Simulation summary

| crystal | symmetry | functional | sound velocity, longitudinal [km s⁻¹] | transverse speed of sound [km s⁻¹] | T_D [K] | experiment |
|---|---|---|---|---|---|---|
| CaF2 | Fm-3m | MS2 | 6.69 | 3.66 | 507 | longitudinal speed of sound 6.68 km/s (fluorite, isotropic polycrystalline average), transverse speed of sound 3.64 km/s (isotropic average), Debye temperature 474 K (from Debye-type fit to thermal expansion) |
| rock-salt RbF | Fm-3m | revPBE | 3.17 | 1.82 | 204 | longitudinal speed of sound 3.42 km/s (rock salt, polycrystal), transverse speed of sound 1.828 km/s (rock salt, 295 K, Hill average of single-crystal constants, ultrasonic pulse), Debye temperature 228 K |
| Ti2AlN | P63/mmc | revTPSS | 8.75 | 5.38 | 751 | longitudinal speed of sound 8.7 km/s (polycrystal, ultrasonic pulse echo), transverse speed of sound 5.328 km/s (polycrystal, resonant ultrasound spectroscopy), Debye temperature 692 K (211 MAX phase, calorimetric) |
| cubic Mg2Ge | - | LAK | 6.29 | 4.05 | 475 | Debye temperature 492 K (from elastic constants measured by sound velocities at 80-300 K) |
| B6P | R-3m | PBE+D3 | 13.3 | 8.60 | 1371 | Debye temperature 1160 K (boron carbide type, from elastic constants, sound velocities) |
| rock-salt LaN | Fm-3m | r2SCAN+D3 | 5.82 | 3.27 | 410 | Debye temperature 300 K (B1, calorimetric, computed per mole of metal atoms only, low-temperature specific heat) |
| AlB2-type CrB2 | - | optB86b-vdW | 9.84 | 5.99 | 994 | Debye temperature 726 K |
| α-Zr | #194 | RPBE | 4.67 | 2.40 | 276 | longitudinal speed of sound 4.65 km/s (polycrystal, 293 K), transverse speed of sound 2250 m/s, or 2.25 km/s (hexagonal, 298 K), Debye temperature 290 K (hexagonal) |
| vulcanite CuTe | - | r2SCAN+rVV10 | 2.69 | 1.52 | 173 | - |
| marcasite-type FeSe2 | Pnnm | DFT-r2SCAN | 6.02 | 3.76 | 483 | Debye temperature 366 K (calorimetric, low-temperature limit) |
| orthorhombic GdMnO3 | - | PBE+U | 5.62 | 3.00 | 433 | Debye temperature 474 K (orthorhombic, 300 K) |
| fluorite-type LuH2 | Fm-3m | AM05 | 4.29 | 2.51 | 378 | Debye temperature 361 K |
| A15 Nb3Ir | - | DFT-r2SCAN | 5.77 | 3.11 | 398 | Debye temperature 377 K (calorimetric, specific heat) |
| marcasite-type RuSb2 | - | vdW-DF2 | 4.56 | 2.77 | 312 | Debye temperature 359 K (single crystal, calorimetric, specific heat) |
| rock-salt EuO | - | optB88-vdW | 4.71 | 2.75 | 358 | Debye temperature 350 K |
| rock-salt AgBr | - | OFR2 | 3.06 | 1.22 | 141 | longitudinal speed of sound 3.06 km/s (low temperature, LA phonon velocity near zone centre), Debye temperature 140 K (calorimetric, Debye fit near T = 0.3 theta) |